{"formula": "Ir (iridium)", "sg": "Fm-3m", "case": "(112) surface plane, stepped surface with (111) terraces, unreconstructed", "expt.": "Ir (phase not stated): work function = 5.4 eV (Richardson work function, thermionic emission)", "xc": "r²SCAN+rVV10 on rescaled PBEsol geometries", "remark": "not checked against measurements", "vacuum work function [eV]": 5.38}
{"formula": "ZrAl3", "sg": "I4/mmm", "case": "(112) surface, outer planes as cut: Al2/AlZr/Al2/AlZr at depths of 0.0/0.7/1.3/2.0 Å, axes: 4.0 × 4.0 × 17.3 Å", "expt.": "ZrAl3 (phase not stated): work function = 3.31 eV (1400 K, approximate)", "xc": "r²SCAN+rVV10//rev-vdW-DF2", "remark": "not checked against measurements", "vacuum work function [eV]": 4.30}
{"formula": "NiSi", "sg": "Pnma", "case": "(201) surface, outer planes as cut: Si/Si/Ni/Si at depths of 0.0/0.3/0.6/0.8 Å, axes: 5.2 × 3.4 × 5.6 Å", "expt.": "NiSi (Pnma): work function = 4.84 eV", "xc": "optB88-vdW//rev-vdW-DF2", "remark": "not checked against measurements", "vacuum work function [eV]": 4.96}
{"formula": "IrSi (iridium monosilicide)", "sg": "Pnma", "case": "(102) surface plane, outer planes as cut: Ir/Si/Si/Ir at depths of 0.0/0.1/0.4/0.5 Å, axes: 5.6 × 3.3 × 6.3 Å", "expt.": "IrSi (Pnma): work function = 5.08 eV (photoemission in UHV)", "xc": "RPBE//rev-vdW-DF2", "remark": "not checked against measurements", "vacuum work function [eV]": 4.78}
{"formula": "(100)-oriented AlPd surface", "sg": "P2_13", "case": "outer planes as cut: AlPd/AlPd/Pd/Al at depths of 0.0/1.0/2.4/2.5 Å", "xc": "r²SCAN+rVV10//rev-vdW-DF2", "remark": "not checked against measurements", "vacuum work function [eV]": 4.43}
{"formula": "Al (100)", "xc": "r²SCAN+rVV10", "vacuum work function [eV]": 4.42}
{"formula": "WSi2 (tungsten silicide)", "case": "(4 3 -3)-oriented surface, C11b structure, unreconstructed, vicinal to (110)", "xc": "RPBE on rescaled PBEsol geometries", "remark": "not checked against measurements", "vacuum work function [eV]": 4.16}
{"formula": "MoSi2", "case": "(2 1 -1) surface, C11b structure, unreconstructed, vicinal to (110), second lowest-energy edge termination in PBEsol at midway chemical potentials, whose least coordinated atom is Si with 5 neighbours, with 1 more Si atom per period than the crystal and its terraces would have", "xc": "PBEsol", "remark": "not checked against measurements", "vacuum work function [eV]": 5.03}
{"formula": "coherently strained 2 ML Pt overlayer on Ru(0001)", "xc": "RPBE", "remark": "the added element's arrangement is assumed", "vacuum work function [eV]": 5.57}
{"formula": "one layer of pseudomorphic Ru on Ta(110)", "xc": "PBEsol", "remark": "the clean slab's structure differs between functionals; the added element's arrangement is assumed", "vacuum work function [eV]": 4.49}
{"formula": "ScSi (scandium monosilicide)", "sg": "Cmcm", "case": "(131) surface plane, outer planes as cut: Si2/Sc/Sc/Si2 at depths of 0.0/0.4/1.7/2.1 Å, axes: 4.0 × 9.9 × 3.7 Å", "xc": "r²SCAN+rVV10//rev-vdW-DF2", "remark": "not checked against measurements", "vacuum work function [eV]": 4.54}
{"formula": "Rh (elemental rhodium)", "sg": "Fm-3m", "case": "(301) surface plane, stepped surface with (100) terraces, unreconstructed", "expt.": "Rh (Fm-3m): work function = 4.76 eV", "xc": "LDA on rescaled PBEsol geometries", "remark": "not checked against measurements", "vacuum work function [eV]": 5.09}